With DFT-LDA, we obtain for diamond cubic Si (remark: without LO-TO splitting) a maximum zone-center phonon frequency (no LO-TO splitting) of 512 cm-1. When Si (Fd-3m) is measured, the highest zone-centre phonon is 520 cm⁻¹ (diamond cubic, single crystal, micro-Raman).
Calculations on lutetium indium gallium oxide (LuIn2GaO6) (R3) with SevenNet-l3i5 (machine-learned potential) (remark: without LO-TO splitting) yield a maximum zone-center phonon frequency (no LO-TO splitting) of 600 cm-1.
With PET-OMAD-S (machine-learned potential), we obtain for TiTaAl2 intermetallic (P4/mmm) (remark: without LO-TO splitting) a maximum zone-center phonon frequency (no LO-TO splitting) of 317 cm-1.
With DFT-LDA, we obtain for an isolated sheet of SnSSe (strained +3% along both in-plane axes) (remark: without LO-TO splitting) a maximum zone-center phonon frequency (no LO-TO splitting) of 314 cm-1.